Simulation summary

CuNb3 (space group Pm-3n, No. 223)
functional: PBEsol
V/N: 16.2 Å³ per atom

MnFe2Si (space group Fm-3m), +0.75% uniaxial strain along [001]
functional: PET-OMat-S (machine-learned potential)
V/N: 10.9 Å³ per atom
experiment: unstrained MnFe2Si (Fm-3m): volume 10.92 Å³/atom (diffraction)

AlMgNbO6Sr (space group F-43m, No. 216)
functional: SevenNet-0 (machine-learned potential)
V/N: 11.7 Å³ per atom

Ru2Si (space group Fm-3m, No. 225), under an applied pressure of 4 GPa
functional: LDA
V/N: 13.9 Å³ per atom

BrCsF6 (space group R-3m, No. 166)
functional: r2SCAN
V/N: 18.8 Å³ per atom
experiment: BrCsF6 (R-3): volume 17.48 Å³/atom (diffraction)

AsCu2LaP (space group I4mm, No. 107)
functional: SCAN
V/N: 17.7 Å³ per atom

TiTa2NbC4 (space group P4/mmm)
functional: mBEEF
V/N: 10.7 Å³ per atom

CGe2Si7 (space group R3m, No. 160)
functional: r2SCAN
V/N: 18.7 Å³ per atom

MoTa2V (space group Fm-3m, No. 225)
functional: AM05
V/N: 15.8 Å³ per atom

rock-salt HfN (space group Fm-3m), +2% biaxial strain in the (111) plane
functional: MS-PBEl
V/N: 11.8 Å³ per atom
experiment: unstrained HfN (Fm-3m): volume 11.53 Å³/atom (diffraction)

AgAuIn (space group F-43m, No. 216)
functional: PET-OMat-S (machine-learned potential)
V/N: 23.1 Å³ per atom

alpha′-CoFe, biaxial ε_∥ = -2.4%, (110) plane
functional: HSE06
V/N: 11.4 Å³ per atom
experiment: unstrained CoFe (Pm-3m): volume 11.66 Å³/atom (diffraction)

SrYAgSe3 (space group Cmcm)
functional: PBEsol
V/N: 24.6 Å³ per atom

TaNb3 (space group P4/nmm)
functional: r2SCAN+rVV10+SOC
V/N: 17.9 Å³ per atom

BaCaO8W2 (space group I-4m2, No. 119)
functional: HSE06
V/N: 17.4 Å³ per atom

CsKNaSb (space group P-3m1, No. 164), -3% strain applied along the [11-20] axis
functional: r2SCAN
V/N: 41.2 Å³ per atom

VMnGa (space group I4mm), +0.75% uniaxial strain along [001]
functional: HSE06
V/N: 12.5 Å³ per atom

EuNi2Si2 (space group I4/mmm)
functional: LDA+U
V/N: 15.2 Å³ per atom

Be (space group P6_3/mmc, No. 194)
functional: PBEsol
V/N: 7.8 Å³ per atom
experiment: volume 8.11 Å³/atom (diffraction)

PdPt2Al3 (space group P4/mmm)
functional: r2SCAN
V/N: 14.3 Å³ per atom

GaInN2 (space group R3m, No. 160)
functional: PET-OMAD-S (machine-learned potential)
V/N: 13.4 Å³ per atom

CdCl2-type NiO2
functional: rVV10
V/N: 10.2 Å³ per atom

Br6LuSb (space group C2, No. 5)
functional: PBEsol+D3(BJ)
V/N: 29.5 Å³ per atom

InMg3Pd2 (space group P4/mmm, No. 123)
functional: OFR2
V/N: 17.5 Å³ per atom